Calculated properties

| compound | symmetry | system | functional | remark | result | observed |
|---|---|---|---|---|---|---|
| CdMgSe$_{2}$ | Amm2 | - | PBEsol | - | theoretical minimum direct band gap 1.383 eV | - |
| Bi$_{2}$Ru | Pnnm | - | HSE06 | doubtful | theoretical minimum direct band gap 0.625 eV | - |
| Sr$_{2}$Cs$_{2}$PAs | P4mm | under biaxial strain of -1.5% in the (001) plane | PBE0 | - | theoretical minimum direct band gap 2.609 eV | - |
| Hg$_{2}$MgS$_{3}$ | Cc | ε_[010] = -2.4%, uniaxial | PBEsol+D3(BJ) | - | theoretical minimum direct band gap 0.828 eV | - |
| Ga7AlSe5S3 | P3m1 | +2.25% biaxial strain in the (0001) plane | PBE0 | - | theoretical minimum direct band gap 2.324 eV | - |
| NbTaY$_{2}$O$_{8}$ | P2 | using the In$_{2}$TaNbO$_{8}$ cell parameters | r2SCAN | - | theoretical minimum direct band gap 4.300 eV | - |
| CuGaCl3Br | P1 | - | PBEsol+D3(BJ) | - | theoretical minimum direct band gap 1.978 eV | - |
| K$_{2}$O | - | 2D sheet | r2SCAN | - | theoretical minimum direct band gap 0.947 eV | - |
| TiHfSSe$_{3}$ | Pm | - | r²SCAN+rVV10 | doubtful: the gap is so narrow that the bands may be crossed or inverted | theoretical minimum direct band gap 0.313 eV | - |
| LiSeAsTe | Cm | - | HSE06 | - | theoretical minimum direct band gap 0.516 eV | - |
| CuAg3Zn2Si2S8 | P1 | +2% uniaxial strain along [010] | HSE06 | - | theoretical minimum direct band gap 2.537 eV | - |
| Cd2Hg3ZnSe6 | Cm | at 4 GPa | HSE06 | - | theoretical minimum direct band gap 0.783 eV | - |
| Ag$_{3}$AsS$_{4}$ | Pmn2$_{1}$ | - | HSE06 | - | theoretical minimum direct band gap 1.717 eV | - |
| TiHf$_{4}$S$_{5}$Se$_{5}$ | P3m1 | under biaxial strain of +2% in the (0001) plane, other dimensions fixed | r²SCANh | - | theoretical minimum direct band gap 0.962 eV | - |
| Cu$_{3}$K$_{2}$RbP$_{2}$ | R$\bar{3}$m | ε_[11$\bar{2}$0] = +0.75%, uniaxial | PBE0 | - | theoretical minimum direct band gap 2.814 eV; energy relative to the unstrained structure 0.111 meV/atom; uniaxial normal stress (compression negative) 0.194 GPa | - |
| PtSeO$_{4}$ | Cmcm | using the NiSeO$_{4}$ cell parameters | evGW@r²SCAN | - | theoretical minimum direct band gap 1.849 eV | - |
| Cs3LuF6 | Fm-3m | on the lattice of Cs3ScF6 | PBE0 | - | theoretical minimum direct band gap 8.530 eV | - |
| KB$_{2}$AsO$_{6}$ | R$\bar{3}$ | - | SCAN | - | theoretical minimum direct band gap 4.551 eV | - |
| Ga$_{2}$In$_{5}$As$_{7}$ | R3m | - | r2SCAN | doubtful: the gap is so narrow that the bands may be crossed or inverted | theoretical minimum direct band gap 0.043 eV | - |
| ScCsH2P2O8 | P2_1/c | - | TASK | - | theoretical minimum direct band gap 6.384 eV | - |
| ScLaO$_{3}$ | P2/c | - | HISS | - | theoretical minimum direct band gap 5.794 eV | ScLaO3 (Pnma): band gap 6.0 eV (onset of optical conductivity) |
| MgGeO$_{2}$ | I4mm | - | DD-RSH-CAM | - | theoretical minimum direct band gap 3.902 eV | - |
| orpiment (As$_{2}$S$_{3}$) | - | ε_[001] = -3.6%, uniaxial | r²SCAN+D3(BJ) | - | theoretical minimum direct band gap 2.382 eV | unstrained As2S3 (phase not stated): smallest direct gap 2.9 eV (single crystal, 10 K, strong direct-transition edge, optical absorption) |
| C4H6N6S3 | C2/c | - | PBE0 | - | theoretical minimum direct band gap 3.522 eV | - |
| Ag$_{2}$Se | Cmcm | - | HSE06 | - | theoretical minimum direct band gap 1.381 eV | Ag2Se (P212121): band gap 0.07 eV (approximate) |
| stannite ZnCu$_{2}$GeSe$_{4}$ | - | under biaxial strain of +2.25% in the (110) plane, other dimensions fixed | HSE06 | - | theoretical minimum direct band gap 0.720 eV; energy relative to the unstrained structure 10.10 meV/atom; average in-plane stress (σ$_{xx}$ + σ$_{yy}$)/2 (tensile > 0) 3.154 GPa | unstrained ZnCu2GeSe4 (I-4): band gap 1.38 eV (powder, diffuse reflectance) |
| GaSc$_{4}$YN$_{6}$ | P3m1 | - | r2SCAN | - | theoretical minimum direct band gap 1.507 eV | - |
| Ag$_{3}$P$_{11}$ | Cm | under biaxial strain of +2% in the (100) plane | HSE06 | - | theoretical minimum direct band gap 1.885 eV; median energy of optical transitions 4.812 eV | - |
| Zn$_{3}$Be$_{2}$Se$_{3}$Te$_{2}$ | R3m | 1 GPa | HSE06 | - | theoretical minimum direct band gap 1.939 eV | - |
| Co$_{4}$ZnMgS$_{8}$ | F$\bar{4}$3m | under biaxial strain of -3% in the (111) plane, other dimensions fixed | TASK | - | theoretical minimum direct band gap 1.140 eV | - |
| Ga3N2As | R3 | at 4.5 GPa | HSE06 | - | theoretical minimum direct band gap 0.683 eV | - |
| Nb$_{2}$Mg$_{3}$O$_{8}$ | C2/m | ε_[100] = -2%, uniaxial | HSE06 | - | theoretical minimum direct band gap 6.080 eV; median energy of optical transitions 10.02 eV | - |